Crystal, Space group, System, Theory, Cell volume per atom [Å^3/atom], experiment
YbMg2SbBi, P3m1, -1.5% uniaxial strain along [0001], SCAN, 28, -
BeSe, P42/mnm, -, PBEsol, 18, -
rocksalt TlBr, Fm-3m, +1.2% [001] uniaxial strain, PET-OMAD-S (machine-learned potential), 36, unstrained TlBr (Pm-3m): volume = 31.52 Å³/atom (diffraction)
Mn2FeCo, Pmm2, -, MEAM (force field), 12, -
wurtzite BeTe, -, -, PBEsol, 22, -
rutile GeO2, -, "(100) biaxial strain, ε = -1%", rigid-ion Morse (force field), 9, unstrained GeO2 (P42/mnm): volume = 9.21 Å³/atom (diffraction)
Co5Ag6Cu, P3m1, "(10-10) biaxial strain, ε = -3.6%", MACE-MPA-0 (machine-learned potential), 14, -
ordered Ge0.25Si0.75O2, C2, "(001) biaxial strain, ε = -1.6%", MACE-MPA-0 (machine-learned potential), 15, -
Pb2AlBiO6, Fm-3m, at 12 GPa, r2SCAN, 12, -
ordered Zr0.25Hf0.75Si0.5Ge0.5, Pmm2, at 12 GPa, PET-OMat-S (machine-learned potential), 17, -
CdHg4Se5, R3m, -, PET-MAD-S 1.6+D3(BJ) (machine-learned potential), 29, -
SnMoS2Se2, P-6m2, "(0001) biaxial strain, ε = +1%", rev-vdW-DF2, 22, -